crystal & space group & case & functional & remark & result & measured \\
\hline
tetragonal AuAlTe₂ & I4/mcm & - & LDA & doubtful: it includes the strain energy of another functional's geometry & enthalpy of formation 0.14 eV per atom & - \\
CdSiSeTe₂ & - & freestanding sheet & WC & doubtful & D(E) averaged from about 0.2 eV below to about 0.2 eV above EF 0.371 states/eV per atom & - \\
cubic Mg₄TiSnO₈ & F4̄3m & - & CHGNet 0.3.0 (machine-learned potential) & - & average volume per atom 11.3 Å³/atom & - \\
orthorhombic InGaSTe & Pmn2₁ & - & RPBE & - & conduction-band effective mass 0.25 m_e & - \\
orthorhombic Sc₂InN₃ & Immm & uniaxial strain ∥ [100]: -3.6%, transverse dimensions constant & PBE & - & mean NN distance 2.214 Å; shortest bond length from In to its first coordination sphere 2.291 Å; d_max from In to its first coordination shell 2.311 Å & - \\
HfZr3W2N6 & P-3m1 & - & MACE-MPA-0 (machine-learned potential) & - & GH 101.7 GPa; Young's modulus (Voigt–Reuss–Hill average) 269.6 GPa; c11 379.1 GPa; c12 151.3 GPa; c13 207.2 GPa; c33 469.6 GPa & - \\
tetragonal Hf₂GeSiO₈ & I4̄ & - & PBE & doubtful & hole effective mass mh* harmonically averaged over directions 1.500 m_e & - \\
monoclinic Mg₄SnZnO₆ & P2/m & - & SevenNet-l3i5 (machine-learned potential) & - & average volume per atom 11.0 Å³/atom & - \\
BN & P-6m2 & +1.5% shear strain between [1-100] and [0001] & PBE & - & calculated bandgap 4.32 eV & unstrained BN (P-6m2): optical gap 6.04 eV (deep-UV cryogenic micro-photoluminescence of the exciton) \\
fluorite-type cobalt disilicide & Fm3̄m & uniaxial [111] strain of +1% & PET-OMat-S (machine-learned potential) & - & strain energy per atom 0.819 meV atom⁻¹; uniaxial stress σ (positive in tension) 1.956 GPa & - \\
Co6SnGeC2 & P4/mmm & - & PET-OMat-S (machine-learned potential) & - & average volume per atom 10.9 Å³/atom & - \\
B1 lanthanum phosphide & - & - & WC & - & average volume per atom 26.8 Å³/atom & volume 27.18 Å³/atom (diffraction) \\
tetragonal ZrRuNiSi₂ & I4̄m2 & - & PBEsol & - & D(E) averaged from about 0.2 eV below to about 0.2 eV above EF 0.497 states/eV per atom & - \\
MoO3 & - & sheet, +0.75% biaxial strain in its plane & GLLB-SC & - & calculated bandgap 3.41 eV & - \\
monoclinic Ga₄Te₂SeS & Cm & - & PET-OMAD-S (machine-learned potential) & without LO-TO splitting & highest optical phonon frequency at Γ 322 cm^-1 & - \\
tetragonal scandium niobate & P4̄m2 & - & PBEsol & - & cell parameter a 3.481 Å; c-axis length 5.155 Å; density 5.368 g/cm3; mean NN distance 2.004 Å; shortest bond length from Nb to its first coordination sphere 1.967 Å; d_max from Nb to its first coordination shell 1.967 Å & - \\
monoclinic HfSnS₃Se & Cm & (001) plane strained biaxially by +2% & PBE+D3(BJ) & - & strain energy per atom 4.642 meV atom⁻¹; mean in-plane stress (negative in compression) 1.602 GPa & - \\
trigonal YScAlN₃ & P3m1 & - & mBJ & - & calculated bandgap 1.26 eV & - \\
tetragonal platinum manganese & P4/mmm & (001) plane strained biaxially by +3% & RPBE & - & net spin moment 0.00 μ_B/atom & - \\
hexagonal copper scandium oxide & P6₃mc & at 2.5 gigapascals & PBE & - & calculated bandgap 0.00 eV & CuScO2 (phase not stated) at ambient pressure: band gap 3.5 eV \\
hexagonal TaW₃C₂ & P6₃/mmc & (101̄0) plane strained biaxially by -2.25% & PET-OMat-S (machine-learned potential) & - & average volume per atom 12.7 Å³/atom & - \\
orthorhombic ZnGeO₂ & Cmc2₁ & using the SnGeO₂ cell parameters & rev-vdW-DF2 & - & hole effective mass mh* harmonically averaged over directions 2.040 m_e & - \\
monoclinic NbMoS₃ & P2₁/m & - & PBE & - & D(E) averaged from about 0.2 eV below to about 0.2 eV above EF 0.366 states/eV per atom & - \\
trigonal Sc₂S₂Se & P3̄m1 & - & RPBE & doubtful & hole effective mass mh* harmonically averaged over directions 1.188 m_e & - \\
InGaAl2N4 & Pm & - & PBEsol & - & conduction-band effective mass 0.20 m_e & - \\
monoclinic AgFe₃F₁₀ & Cc & - & PBE+U & - & maximum local spin moment 4.370 μB & - \\
rhombohedral GeMoCSn & R3m & - & rev-vdW-DF2 & - & average volume per atom 18.1 Å³/atom & - \\
tetragonal CoPt₂Si₆ & I4/mmm & - & PBEsol & - & enthalpy of formation -0.54 eV per atom & - \\
monoclinic AgCrWS₄ & P2/m & - & MACE-MPA-0 (machine-learned potential) & - & enthalpy of formation -0.43 eV per atom & - \\
lead bromide & - & freestanding sheet & PBEsol & - & ionization energy 6.92 eV & - \\
hexagonal WBiF & P6̄m2 & at 1 gigapascals & rev-vdW-DF2 & - & calculated bandgap 0.00 eV & - \\
rock-salt zinc oxide & Fm3̄m & - & rigid-ion Morse (force field) & doubtful: it includes the strain energy of another functional's geometry & E − EWZ -24.37 meV atom⁻¹ & - \\